DFT results

Calculations on the (010) surface of HfSiC2 [Pmc21] (18.6 Å film) with OFR2 yield an electron affinity of 3.30 eV.

Calculations on the neutral O interstitial in Ag5Sr [F-43m, #216] (24-atom cell, Ag-rich) with DFT-r2SCAN yield a formation enthalpy of -2.01 eV.

Calculations on the (110) surface of GaNi2Ta [Fm-3m, #225] (8.4 Å film) with DFT-HSE06 (remark: doubtful: it includes the strain energy of another functional's geometry) yield a surface energy γ of 2.16 J m⁻².

Calculations on Ce2Si7 [Cmmm, #65] with DFT-r2SCAN yield a unit-cell parameter a of 7.057 Å, a b lattice parameter of 9.910 Å and a unit-cell parameter c of 4.441 Å. As measured, it has a = 7.089, b = 9.964, c = 4.487 Å (on the paper's own axes).

Calculations on the (010) surface of AsCuGa2Se2 [Cmc21, #36] (10.3 Å film) with PBEsol+D3 (remark: doubtful: it includes the strain energy of another functional's geometry) yield a surface energy γ of 0.56 J m⁻².

With DFT (LDA), we obtain for a neutral vacant Nb site in F6NbV [Fm-3m, #225] (32-atom cell, from the pure elements) (remark: not the ground state; doubtful: it includes the strain energy of another functional's geometry) a formation enthalpy of 2.98 eV.

Calculations on the neutral B interstitial in CNTa2 [P-6m2, #187] (32-atom cell, from the pure elements) with vdW-DF-C09 (remark: doubtful: it includes the strain energy of another functional's geometry) yield a formation enthalpy of -1.80 eV.

With DFT-HSE06, we obtain for MgHf2Zr [P4mm] a mean density of states in a window of roughly ±0.2 eV centred on E_F of 0.832 states/eV per atom and a mean magnitude of the group velocity on the Fermi surface of 3.252 10⁵ m/s.

With DFT-r2SCAN, we obtain for the (100) surface of CaPd2Sn [Pmmn, #59] (11.4 Å film) a surface energy γ of 1.01 J m⁻².

With DFT-HSE06, we obtain for a neutral vacant P site (next to 1 Al and 3 Ga) in Al2Ga2NP3 [R3m, #160] (32-atom cell) (remark: doubtful) a net magnetic moment of the simulation cell (spin only) of 0.500 μ_B and a largest local spin magnetic moment μ_spin of 0.067 μ_B.

Calculations on a neutral Ge vacancy (site 4 of 4) in Ge4Si [C2/m] (30-atom cell, Si-rich) with DFT-r2SCAN yield a formation enthalpy of 3.07 eV.

With DFT-r2SCAN, we obtain for the (11-20) surface of NaTl2CrCl6 [P-3m1] (13.8 Å film) an E_vac − E_VBM of 6.95 eV.

Calculations on Bi substituting for Cu in triclinic CuWO4 [P-1] (1 in 4) with r²SCAN+rVV10 (remark: not the ground state) yield a computed largest energy gap near the Fermi level of 1.175 eV and a computed HOMO-LUMO energy gap ΔE_HL of 0.000 eV. As measured, undoped CuWO4 (P-1) has a band gap of 2.25 eV.

With EV93, we obtain for the (11-20) surface of N4Nb2TaV [P-6m2, #187] (5.8 Å film) (remark: doubtful) a net magnetization of 0.11 μB/atom.

Calculations on the (11-20) surface of Al2As5BIn2 [R3m, #160] (6.0 Å film) with r²SCAN+D3(BJ)-ATM yield an E_vac − E_VBM of 4.83 eV.

Calculations on Bi2Cs2La2S [I4/mmm, #139] with DFT-PBEsol (remark: doubtful: it relaxed to a cell whose proportions differ from the given one's by over 8%) yield a mean density of states in a window of roughly ±0.4 eV centred on E_F of 0.430 states/eV per atom.